Computed values

crystal  space group  case  method  Gibbs free energy relative to the stable Pourbaix phases at 1.23 V and pH 7 [eV/atom]  atomic fraction lost to dissolution or gas evolution at pH 7 and 1.23 V (excluding O and H) [%]  Pilling–Bedworth ratio for the O-containing solids formed at pH 7 and 1.23 V
Ti2V4CoGa3  No. 166  pH: 7  a Pourbaix diagram (r2SCAN, with tabulated energies of ions and oxides)  6.46  40  1.2
Au2Ga3Al  P4/nmm  pH: 7  a Pourbaix diagram (r2SCAN, with tabulated energies of ions and oxides)  3.68  0.00  1.1
Y3Cu4  No. 71  pH: 7  a Pourbaix diagram (r2SCAN, with tabulated energies of ions and oxides)  4.79  43  0.6
Ca4HfSi4O14·5H2O  P1  pH: 7  a Pourbaix diagram (r2SCAN+rVV10, with tabulated energies of ions and oxides)  0.10  78  0.2